With r2SCAN+rVV10, we obtain for tritin tetraoxide (No. 12) a mean atomic volume of 16.2 Å^3/atom.
Calculations on CoAsS (Pmn21) with r2SCAN meta-GGA yield a mean atomic volume of 14.7 Å^3/atom. In the lab, CoAsS (Pca21) shows a volume of 14.51 Å³/atom (diffraction).
With r2SCAN meta-GGA, we obtain for Lu₂IrSiTe (No. 194) a mean atomic volume of 22.6 Å^3/atom.
With r2SCAN+rVV10, we obtain for calcium selenate (No. 88) a mean atomic volume of 12.2 Å^3/atom.